Calculated properties

PET-OMAD-S (machine-learned potential) run on molybdenum diarsenide (MoAs2) [C2/m, no. 12], (100) facet, 7.9 Å thick film finished: surface energy σ = 1.3 J m-2
r2SCAN+D3(BJ) run on Sn2SSe3 [P2/m], P substituting for S, 1 in 4 finished: substitution energy = 2.2 eV
revPBE run on GaAlPSb(11-20) [P3m1, no. 156], 6.2 Å thick film finished: computed band-gap energy = 0.6 eV
PBE+D3(BJ) run on ordered SnS1.5Se0.5(110) [Imm2, no. 44], 5.2 Å thick film finished: valence band maximum below the vacuum level = 5.7 eV
HSE run on RbLi2H3(11-20) [P-3m1, no. 164], 8.3 Å thick film (remark: doubtful: the cells may differ in a second way, such as a distortion that only some of them made, so their differences needn't come from the stated change) finished: computed band-gap energy = 3.2 eV
LDA run on Ti4NbN5 [C2/m, no. 12], point defect B(i)⁰, supercell size: 30 atoms finished: density of electronic states g(E) within roughly 0.4 eV on either side of the Fermi level = 0.396 states/eV per atom
GGA-PBE run on rhombohedral Bi [R-3m], (11-20) surface, 9.2 Å film finished: workfunction = 4.1 eV; vs experimental value: Bi (R-3m): work function = 4.17 eV (contact potential)
GGA-PBEsol run on Si2CGe(100) [Pmn21, no. 31], 5.1 Å thick film finished: workfunction = 4.9 eV
GGA-PBE run on BaHfTe3 [Pnma], (100) surface, 16.1 Å film finished: computed band-gap energy = 0.7 eV
PBE+D3 run on LiAuAsCl [Pmmn], neutral Au-on-Cl antisite, 32-atom cell finished: density of electronic states g(E) within roughly 0.4 eV on either side of the Fermi level = 0.232 states/eV per atom
r²SCAN run on Y2Pd2Pb [P4/mbm] finished: V/N = 23 Å³/atom; vs experimental value: volume = 21.95 Å³/atom (diffraction)
GGA-PBEsol run on In2O3 [C2/m], (100) surface, 17.4 Å film finished: CBM depth below vacuum = 5.7 eV; vs experimental value: In2O3 (Ia-3): electron affinity = 4.5 eV
HSE06@PBE run on antifluorite Mg2Ge [Fm-3m], (111) surface, 14.7 Å film finished: valence band maximum below the vacuum level = 3.5 eV
PET-OMAD-S (machine-learned potential) run on TaSiC2 [P3m1, no. 156], point defect P(C) (site 3 of 6), 1 of 18 replaced finished: substitution energy = 0.5 eV
r2SCAN+D3(BJ) run on Sn4S3Se4Te [P3m1, no. 156] finished: lattice parameter a = 3.791 Å, cell length c = 24.80 Å
r²SCAN run on CaBe2As2(11-20) [P-3m1, no. 164], 7.7 Å thick film finished: average distance from each atom to its closest neighbor = 2.368 Å, geometric slab thickness excluding atomic radii = 5.975 Å, minimum nearest-neighbour distance = 2.180 Å
PBE+D3(BJ) run on IrAsI [P3m1, no. 156], sheet, 1L (remark: doubtful) finished: workfunction = 4.4 eV
LDA run on BST 50/50 (BaSrTi2O6) [I4mm, no. 107] (remark: doubtful: it includes the strain energy of another functional's geometry) finished: alloy formation enthalpy from the P4mm parent compounds BaTiO3 and SrTiO3 = 8.309 meV per atom
r²SCAN run on Sr3CrN3(0001) [P63/m, no. 176], 10.5 Å thick film (remark: doubtful) finished: CBM depth below vacuum = 2.2 eV
GGA-PBEsol run on CrSn2, (0001) film, about 10 Å thick, with Mo for the outermost Cr finished: workfunction = 4.3 eV
GGA-PBEsol run on CuNbO3(11-20) [R-3c, no. 167], 7.7 Å thick film finished: surface energy σ = 0.9 J m-2
GGA-PBEsol run on HfTiO4 [I-4m2], V substituting for Ti, 1 in 5 finished: lattice parameter a = 3.877 Å, cell length c = 10.02 Å, average bond length at the dopant site (6 nearest neighbors) = 1.938 Å, relative change in volume per atom = -0.595 %
MACE-MPA-0+D3(BJ) (machine-learned potential) run on lanthanum orthoantimonate (LaSbO4) [Pbcn, no. 60], (010) facet, 19.4 Å thick film finished: surface energy σ = 1.3 J m-2
r²SCAN run on ilmenite cadmium metastannate(11-20), 11.0 Å thick film finished: computed band-gap energy = 1.6 eV; vs experimental value: bulk CdSnO3 (ilmenite, R-3): band gap = 3.07 eV